DFT results

cubic Al1 Co3 Si3 (space group Ia3̄d, cubic)
functional: r²SCAN
remark: the magnetic order is undecided
highest magnetic moment on any atom: 0.10 Bohr magnetons
magnetization: 0.04 T
Fermi-level spin polarization magnitude: 61 %
min(E_non-FM) − EFM: 1.5 meV per magnetic atom

rhombohedral Ca1 Ni3 O6 (space group R3̄, rhombohedral)
functional: r2SCAN+U
highest magnetic moment on any atom: 1.67 Bohr magnetons
magnetization: 0.00 T
min(E_non-FM) − EFM: -4 meV per magnetic atom

rhombohedral chromium(III) oxide (space group R3̄c, rhombohedral)
functional: r²SCAN
highest magnetic moment on any atom: 2.35 Bohr magnetons
magnetization: 0.00 T
min(E_non-FM) − EFM: -72 meV per magnetic atom
measured: ordered moment 2.76 μB (for Cr, extrapolated to 0 K)

trigonal plutonium disulfide (space group P3̄m1, trigonal)
functional: r2SCAN+rVV10
highest magnetic moment on any atom: 4.11 Bohr magnetons
magnetization: 0.00 T
min(E_non-FM) − EFM: -3 meV per magnetic atom

hexagonal Ge1 Mn2 (space group P6₃/mmc, hexagonal)
functional: r²SCAN
highest magnetic moment on any atom: 3.69 Bohr magnetons
magnetization: 0.00 T
Fermi-level spin polarization magnitude: 0.00 %
min(E_non-FM) − EFM: -58 meV per magnetic atom

CrB2 (space group Pmmn)
functional: r²SCAN
highest magnetic moment on any atom: 0.75 Bohr magnetons
magnetization: 0.00 T
Fermi-level spin polarization magnitude: 0.00 %
min(E_non-FM) − EFM: -11 meV per magnetic atom
measured: CrB2 (hexagonal C32 (AlB2-type), P6/mmm): ordered moment 0.5 μB (single crystal, for Cr, neutron scattering)

monoclinic S2 Se2 Ti3 (space group C2/m, monoclinic)
functional: r²SCAN
remark: the magnetic order is undecided
highest magnetic moment on any atom: 0.67 Bohr magnetons
magnetization: 0.06 T
Fermi-level spin polarization magnitude: 35 %

tetragonal Au3 Mo7 Pd1 V1 (space group P4₂mc, tetragonal)
functional: r²SCAN
remark: the magnetic order is undecided
highest magnetic moment on any atom: 0.49 Bohr magnetons
magnetization: 0.00 T
Fermi-level spin polarization magnitude: 0.00 %
min(E_non-FM) − EFM: -1 meV per magnetic atom

tetragonal Cu1 I2 O2 Sr2 (space group P4/mnc, tetragonal)
functional: r2SCAN+U+rVV10
highest magnetic moment on any atom: 0.58 Bohr magnetons
magnetization: 0.00 T
min(E_non-FM) − EFM: -158 meV per magnetic atom

orthoferrite YFeO₃
functional: r2SCAN+U
highest magnetic moment on any atom: 3.94 Bohr magnetons
magnetization: 0.00 T
min(E_non-FM) − EFM: -206 meV per magnetic atom
measured: saturation magnetisation 0.0106 T (orthoferrite, weak net moment of canted antiferromagnet)

LiV2Te3 (space group P6322)
functional: r2SCAN+rVV10
highest magnetic moment on any atom: 2.50 Bohr magnetons
magnetization: 0.43 T
Fermi-level spin polarization magnitude: 92 %
min(E_non-FM) − EFM: 17 meV per magnetic atom

KTiO2 (space group R-3m)
functional: r²SCAN
remark: the magnetic order is undecided
highest magnetic moment on any atom: 0.67 Bohr magnetons
magnetization: 0.00 T
Fermi-level spin polarization magnitude: 0.00 %
min(E_non-FM) − EFM: -4 meV per magnetic atom